MgBi2Te4 (R-3m), atomically thin sheet, 1 monolayer by GAM → calculated smallest direct gap 1.406 eV
CuHgSI (Pna21), (100) face, d_slab = 10.6 Å by hybrid DFT (HSE06) → calculated smallest direct gap 2.209 eV
MgCd2Hg2Te5 (Imm2), (100) face, d_slab = 9.2 Å by DFT (PBEsol) → calculated smallest direct gap 1.136 eV
LaCoC (P21/c) by HSE12s+SOC (remark: doubtful) → calculated smallest direct gap 0.479 eV
CsKPdH2 (I4mm), (110) face, d_slab = 6.0 Å by hybrid DFT (HSE06) → calculated smallest direct gap 2.091 eV
TlCdAsBr6 (P312), (11-20) face, d_slab = 10.4 Å by DFT (PBEsol) → calculated smallest direct gap 2.923 eV
Cd3SnSe4 (I-42m), (100) face, d_slab = 15.6 Å by DFT (PBEsol) (remark: doubtful: the gap is so narrow that the bands may be crossed or inverted) → calculated smallest direct gap 0.082 eV
YInSe3 (P21/m), (010) surface, 6.2 Å film by GW (G0W0@PBE) → calculated smallest direct gap 3.292 eV
CaPtH4 (Immm), (100) face, d_slab = 3.9 Å by HISS+SOC → calculated smallest direct gap 4.031 eV
CoPS (P21/c) by hybrid DFT (HSE06) → calculated smallest direct gap 1.822 eV
SrS2 (C2/c), (010) face, d_slab = 4.5 Å by optB88-vdW → calculated smallest direct gap 1.675 eV
K5AuP2 (R-3m), (11-20) face, d_slab = 5.6 Å by HISS+SOC → calculated smallest direct gap 0.398 eV
CsPbCl2Br (P4/mbm) by hybrid DFT (HSE06) → calculated smallest direct gap 2.720 eV; vs experiment: CsPbCl2Br (alloy, Pnma): band gap 2.88 eV
Sn3Ge2S2Se8 (Cm), atomically thin sheet, 2-layer by HSE06+D3 → calculated smallest direct gap 1.063 eV
hexagonal LaBr3, (0001) face, d_slab = 11.1 Å by hybrid DFT (HSE06) → calculated smallest direct gap 4.572 eV; vs experiment: bulk LaBr3 (P63/m): optical gap 5.4 eV (10 K, synchrotron luminescence excitation spectra)
YHfCoAs2 (P63mc), (11-20) face, d_slab = 8.0 Å by HISS+SOC → calculated smallest direct gap 0.703 eV
Cu2CdSiS2Se2 (Fmm2) by HISS → calculated smallest direct gap 2.393 eV, harmonic mean of the directional hole effective masses 0.546 m_0
YScN2 (I41/amd), (110) face, d_slab = 9.9 Å by DFT (r2SCAN) → calculated smallest direct gap 1.254 eV
Ga3AlPAs3 (P3m1), (11-20) surface, 4.0 Å film by DFT (PBEsol) → calculated smallest direct gap 1.859 eV
Bi3SbS2Te4 (Pm) by r²SCAN+D3(BJ) → calculated smallest direct gap 0.668 eV
Ba3Cu2O5 (Immm), (010) face, d_slab = 6.1 Å by HSE12s+SOC → calculated smallest direct gap 1.132 eV
Tl2ZnF4 (I4/mmm), (001) face, d_slab = 20.7 Å by DFT-LDA → calculated smallest direct gap 3.394 eV
Cd5S3SeTe (Imm2), (010) surface, 8.5 Å film by HISS → calculated smallest direct gap 2.150 eV
Hg2SeTe (Pmn21), (110) face, d_slab = 8.0 Å by hybrid DFT (HSE06) → calculated smallest direct gap 1.965 eV